Simulation summary

formula & symmetry & case & theory & remark & result & experimental value \\
\hline
GeBi$_2$Te$_4$ & I$\bar{4}$m2, tetragonal & - & PET-OMat-S (machine-learned potential) & - & ΔE$_f$ -0.05 eV atom⁻¹ & GeBi2Te4 (R-3m): formation enthalpy -149.8 kJ/mol (298 K, EMF) \\
PdCs$_2$TeSe & Pmc2$_1$, orthorhombic & - & HISS & - & calculated bandgap energy 2.21 eV & - \\
ordered Ge$_{1.5}$Si$_{5.5}$C & P1, triclinic & neutral vacant Si site (VSi) (site 6 of 11), supercell of 32 atoms & GGA-PBEsol & doubtful: it relaxed to a cell whose proportions differ from the given one's by over 8% & DOS within ~0.4 eV of E$_F$ 0.187 states/eV per atom & - \\
V$_2$PbSrBaO$_8$ & R3m, rhombohedral & - & r²SCAN & - & electron effective mass m* 1.16 m₀ & - \\
ZnNiIrTa & I$\bar{4}$m2, tetragonal & Pt dopant on an Ir site (PtIr), site fraction 1/8 & GGA-PBEsol & - & substitution energy E$_{sub}$ 0.09 eV & - \\
V$_2$HfSrO$_8$ & P$\bar{1}$, triclinic & neutral vacant vanadium site (Va$_{V}$), 36-site supercell, all Δμ = 0 relative to the elemental phases & GGA-PBEsol & - & energy of formation 11.37 eV & - \\
GaBPAs & R3m, rhombohedral & Si dopant on a Ga site (SiGa), biaxially strained by -1.2% in the ordered crystal's own (0001) plane, 1 out of 7 & GGA-PBEsol & - & lattice parameter a 3.560 Å; lattice constant c 17.99 Å; average distance from the impurity site to the 4 nearest atoms 2.268 Å; per-atom volume change ΔV/V$_0$ 0.086 % & - \\
Ni$_3$PdFe$_2$Mn$_2$ & P4/mmm, tetragonal & (110) surface, 9.3 Å slab & r²SCAN & - & magnetic moment per atom 2.07 μ_B/atom & - \\
Rb2PuCl6 & P-3m1 & - & r²SCAN & - & largest local magnetic moment (spin contribution) 4.325 μB & - \\
VCoPt2 & P4/mmm & - & GGA-PBEsol & - & lattice parameter a 3.758 Å; lattice constant c 3.722 Å & - \\
ordered In$_{0.75}$Ga$_{0.25}$Te$_{0.25}$Se$_{0.75}$ & - & two-dimensional (2D) nanosheet & HSE & doubtful & ionization energy 6.32 eV & - \\
ordered Ga$_{0.6}$Al$_{0.4}$P$_{0.8}$Sb$_{0.2}$ & R3m, rhombohedral & (11$\bar{2}$0) surface, 5.9 Å slab & LDA & doubtful: it includes the strain energy of another functional's geometry & E$_{surf}$ 0.91 J/m^2 & - \\
Ba4SbI5 & C2/m & (100) surface, 10.1 Å film & r²SCAN & - & ionization energy 4.24 eV & - \\
Al$_3$MgSr & I$\bar{4}$m2, tetragonal & neutral vacant Al site (VAl) (4-fold site), 45-site supercell, all Δμ = 0 relative to the elemental phases & r2SCAN-L & doubtful: it includes the strain energy of another functional's geometry & energy of formation 1.97 eV & - \\
ZnCu$_2$O$_4$ & I4$_1$/amd, tetragonal & - & PBEsol+DMFT & not the ground state & maximum PM-phase persistent d-shell moment 1.636 μB; largest instantaneous d-shell magnetic moment 1.715 μB & - \\
AuBa$_2$O$_2$I & R$\bar{3}$m, rhombohedral & - & revTPSS & doubtful: it includes the strain energy of another functional's geometry & ΔE$_f$ -1.92 eV atom⁻¹ & - \\
SnInAg & P2/m, monoclinic & - & HLE17 & - & DOS within ~0.4 eV of E$_F$ 0.397 states/eV per atom & - \\
Ir$_4$Sc$_2$Mg$_2$B & I4/mmm, tetragonal & Sn dopant on a Mg site (SnMg), site fraction 1/8 & HSE12 & - & DOS within ~0.4 eV of E$_F$ 0.184 states/eV per atom & - \\
Sr3LaFe4O12 & Im-3m & neutral Sr vacancy, 40-atom cell, from the pure elements & r²SCAN & doubtful & energy of formation 7.71 eV & - \\
ordered Na$_{0.5}$Li$_{0.5}$SnBr$_3$ & R3, rhombohedral & Sb dopant on a Sn site (SbSn) (site 1 of 2), site fraction 1/6 & HSE & - & calculated largest gap near E$_F$ 1.954 eV; calculated energy of the lowest unoccupied state relative to the highest occupied state 0.457 eV; net spin magnetic moment per cell 1 μB; largest local magnetic moment (spin contribution) 0.536 μB & - \\
Na5WNO4 & Cmc21 & C substituting for N, 1 in 4 & r²SCAN & - & calculated largest gap near E$_F$ 2.040 eV; calculated energy of the lowest unoccupied state relative to the highest occupied state 0.482 eV & - \\
SrMg2Rh & Cmcm & (001) surface, 16.0 Å film & LDA & - & electron work function 3.44 eV & - \\
Cu$_4$Ni$_4$Pt & I4/mmm, tetragonal & (100) surface, 3.8 Å slab & EAM (force field) & - & E$_{surf}$ 2.08 J/m^2 & - \\
CaIrNiP2 & I-4m2 & (100) surface, 3.9 Å film & HSE & - & electron work function 3.89 eV & - \\
tetragonal scheelite NbLuO$_4$ & - & - & r²SCAN & - & directionally averaged hole effective mass (harmonic mean) 2.060 m₀ & - \\
MoTi$_2$CrN$_4$ & P3m1, trigonal & W dopant on a Cr site (WCr), site fraction 1/4 & GGA-PBEsol & - & DOS within ~0.4 eV of E$_F$ 0.557 states/eV per atom & - \\
VGe$_2$ & I4/mmm, tetragonal & (100) surface, 4.9 Å slab & HSE & - & DOS within ~0.2 eV of E$_F$ 0.501 states/eV per atom & - \\
Al$_2$GaPdRh$_2$Hf$_3$ & Cm, monoclinic & Co dopant on a Rh site (CoRh), site fraction 1/6 & TM & doubtful: it includes the strain energy of another functional's geometry & substitution energy E$_{sub}$ 0.87 eV & - \\
Bi$_2$Sb$_4$Se$_4$Te$_5$ & Cm, monoclinic & two-dimensional (2D) nanosheet, 2-layer & r2SCAN+D3(BJ) & - & mean nearest-neighbor separation 2.891 Å; separation of the outermost nuclei along the surface normal 17.67 Å; average spacing between adjacent layers 10.15 Å & - \\
NbTa$_4$Ti$_3$C$_4$ & P3m1, trigonal & neutral vacant Nb site (VNb), 48-site supercell, all Δμ = 0 relative to the elemental phases & GGA-PBEsol & - & energy of formation 4.93 eV & - \\
D024 Pd$_3$Zr & P6$_3$/mmc, hexagonal & - & r2SCAN+SOC & - & cell volume per atom 16.0 Å3/atom & volume 15.74 Å³/atom (diffraction) \\
Ag2V3S6Te & P-62m & (10-10) surface, 14.1 Å film & r2SCAN+rVV10 & - & DOS within ~0.2 eV of E$_F$ 0.288 states/eV per atom & - \\